C3H7O5P (P21/c): calculated and measured properties

### Volume
| source | value | notes |
|---|---|---|
| lab | 9.56 Å³/atom | 296 K, diffraction |
| r²SCAN+rVV10 | 8.87 Å³/atom | calculated |